Computed values

Hf2SnSiO8 [I-4m2] by SevenNet-l3i5 (machine-learned potential) (remark: without LO-TO splitting) => top optical phonon 912 cm⁻¹
Al3Te4 [Fd-3m], on the lattice of In3Te4 by r2SCAN meta-GGA (remark: without LO-TO splitting) => top optical phonon 246 cm⁻¹
Ag1 Br2 Cu1 [P3m1] by DFT (PBEsol) (remark: without LO-TO splitting) => top optical phonon 175 cm⁻¹
O2 Si1 [I4₁/amd], -2.4% uniaxial strain along [100] by non-SCC DFTB (tight binding) (remark: without LO-TO splitting) => top optical phonon 1130 cm⁻¹ [lab value: unstrained O2 Si1 (P42/mnm): highest zone-centre phonon = 966.2 cm⁻¹ (Raman)]
Al1 Bi1 O6 Sc2 [R3] by PET-OMat-S (machine-learned potential) (remark: without LO-TO splitting) => top optical phonon 633 cm⁻¹
Si1 Te1 Zn3 [Pmmm] by MACE-MPA-0 (machine-learned potential) (remark: doubtful: it relaxed to a cell whose proportions differ from the given one's by over 8%; without LO-TO splitting) => top optical phonon 347 cm⁻¹
Li1 N1 O3 [R3̄c], +1% uniaxial strain along [11-20] by DFT (PBEsol) (remark: without LO-TO splitting) => top optical phonon 1410 cm⁻¹ [lab value: unstrained Li1 N1 O3 (R-3c): highest zone-centre phonon = 1385 cm⁻¹ (single crystal, polarized Raman spectroscopy)]
Ba2 Nb1 O6 Ti1 [P4/mmm], +4.5% shear strain between [100] and [001] by DFT (PBEsol) (remark: without LO-TO splitting) => top optical phonon 670 cm⁻¹
In2 Pt1 [Fm3̄m], -1% biaxial strain in the (001) plane by PET-OMat-S (machine-learned potential) (remark: without LO-TO splitting) => top optical phonon 131 cm⁻¹
ordered GaTe₀.₅S₀.₅ [R3̄m] by PET-OMat-S (machine-learned potential) (remark: without LO-TO splitting) => top optical phonon 141 cm⁻¹
C2 Ge2 Si3 Ta1 [P3m1] by PET-MAD-S 1.6 (machine-learned potential) (remark: without LO-TO splitting) => top optical phonon 875 cm⁻¹
zinc-blende InP, -1% biaxial strain in the (001) plane by DFT (PBEsol) (remark: without LO-TO splitting) => top optical phonon 304 cm⁻¹ [lab value: unstrained InP (zinc blende (B3), F-43m): highest zone-centre phonon = 306.9 cm⁻¹ (confocal micro-Raman)]
Sb2Se2Te [R-3m], +2% biaxial strain in the (0001) plane by PET-OMAD-S+D3(BJ) (machine-learned potential) (remark: without LO-TO splitting) => top optical phonon 179 cm⁻¹
SnSi2 [I-4m2], +0.8% biaxial strain in the (110) plane by PET-MAD-S 1.6 (machine-learned potential) (remark: without LO-TO splitting) => top optical phonon 437 cm⁻¹
Mo3 Nb1 S4 Se4 [P3m1] by GFN1-xTB (tight binding) (remark: without LO-TO splitting) => top optical phonon 368 cm⁻¹
gamma-ZrH, at 6 GPa by DFT (PBE) (remark: without LO-TO splitting) => top optical phonon 1383 cm⁻¹
Hf2 O9 Pb3 Zr1 [P3̄m1] by MACE-MPA-0 (machine-learned potential) (remark: without LO-TO splitting) => top optical phonon 800 cm⁻¹
SrHgPBr [Pmm2], -1% uniaxial strain along [001] by PET-OMAD-S+D3(BJ) (machine-learned potential) (remark: without LO-TO splitting) => top optical phonon 344 cm⁻¹
Al1 Bi1 La2 O6 [P4/mmm] by DFT (PBE) (remark: without LO-TO splitting) => top optical phonon 762 cm⁻¹
ordered Cd₀.₅Zn₀.₅O [P3m1], +2% biaxial strain in the (0001) plane, other dimensions held by DFT (PBEsol) (remark: without LO-TO splitting) => top optical phonon 503 cm⁻¹
2H-SiC, -1.2% biaxial strain in the (10-10) plane by GFN1-xTB (tight binding) (remark: without LO-TO splitting) => top optical phonon 741 cm⁻¹ [lab value: unstrained SiC (3-layer polytype, F-43m): highest zone-centre phonon = 795 cm⁻¹ (Raman)]
ordered HgSe₀.₄Te₀.₆ [R3m], +3% biaxial strain in the (001) plane, other dimensions held by SevenNet-l3i5 (machine-learned potential) (remark: without LO-TO splitting) => top optical phonon 142 cm⁻¹
TiO₂-II [Pbcn], +1% uniaxial strain along [001] by r2SCAN meta-GGA (remark: without LO-TO splitting) => top optical phonon 820 cm⁻¹ [lab value: unstrained TiO2 (P42/mnm): highest zone-centre phonon = 828 cm⁻¹ (300 K, polarised Raman)]
Cl1 N1 Zn2 [P3m1] by SevenNet-0+D3(BJ) (machine-learned potential) (remark: without LO-TO splitting) => top optical phonon 542 cm⁻¹
S2 W1, freestanding sheet, +4.5% uniaxial strain along a shortest lattice vector, other dimensions held by DFT (PBE) (remark: without LO-TO splitting) => top optical phonon 415 cm⁻¹
Al1 Cu1 Te2 [P3m1], at 2 GPa by DFT-LDA (remark: without LO-TO splitting) => top optical phonon 381 cm⁻¹
Mo1 Se1 Te1, freestanding sheet, -1.2% biaxial strain in its plane by DFT (PBEsol) (remark: without LO-TO splitting) => top optical phonon 330 cm⁻¹
Pb2 Th3 [P4/mbm] by SevenNet-l3i5 (machine-learned potential) (remark: without LO-TO splitting) => top optical phonon 122 cm⁻¹
ordered Hf₀.₅Ti₀.₅N [P6̄m2] by DFT (PBEsol) (remark: without LO-TO splitting) => top optical phonon 692 cm⁻¹
C, freestanding sheet by SCC-DFTB+LJ (tight binding) (remark: without LO-TO splitting) => top optical phonon 1779 cm⁻¹
Sn2TiGeS4Se4 [C2] by PET-OMAD-S (machine-learned potential) (remark: without LO-TO splitting) => top optical phonon 430 cm⁻¹
Ba2YNbO6 [Fm-3m], +1.5% uniaxial strain along [111] by DFT (PBE) (remark: without LO-TO splitting) => top optical phonon 768 cm⁻¹ [lab value: unstrained Ba2YNbO6 (Fm-3m): highest zone-centre phonon = 806 cm⁻¹ (powder, Raman)]